r²SCAN gives the (11-2) surface of Hf2CoGe2 (space group C2/m) (no spin) a surface energy of 1.8 J/m².
r²SCAN predicts that a (001) slab of La-Pd-Au compound LaPd₂Au (space group Pmma, No. 51) has a work function of 3.8 eV.
r2SCAN+rVV10 predicts that the (105) surface of La3Mg2 (space group I4/mmm) has a surface energy of 0.9 J/m².
GGA-PBEsol gives Hf4Sn2CN (space group P-3m1) a bulk modulus of 156 GPa.
r2SCANh gives Mo₃Zn₃N (molybdenum zinc nitride) (space group Fd3̄m, No. 227) a volume of 13 Å³ per atom.
r2SCAN+rVV10 predicts that Tl₂Te₃ (thallium telluride) (space group C2/c, No. 15) has a volume of 34 Å³ per atom. In the lab, Tl2Te3 (Cc) shows a volume of 32.91 Å³/atom (diffraction).
r²SCAN predicts that Cd₃BeSe₄ (cadmium beryllium selenide) (space group P4̄3m, No. 215) has a bulk modulus of 57 GPa.
r²SCAN predicts that a (103) slab of Lu-Ni-Ga compound Lu₃Ni₂Ga₄ (space group Pnma, No. 62) (without spin polarization) has a surface energy of 1.2 J/m².
r²SCAN predicts that Ir₃Si₄ (iridium silicide) (space group Pnma, No. 62) has a density of 11.27 g/cm³, an energy above competing phases of -2 meV/atom, a cohesive energy of 6.43 eV/atom and a states at Fermi level of 0.11 per eV per atom. Measurements on it find a density of 11.36 g/cm³ (Rh3Si4 type, powder, X-ray density).
r²SCAN predicts that Ba3AuIn (space group Pnma) has a net magnetic moment of 0.0 μB per atom.
r2SCAN+rVV10 gives N₂S₄O₂ (space group P1̄, No. 2) a net magnetic moment of 0.0 μB per atom.
r²SCAN predicts that NiTi₂O₅ (nickel titanium oxide) (space group Cmcm, No. 63) has a volume of 11 Å³ per atom.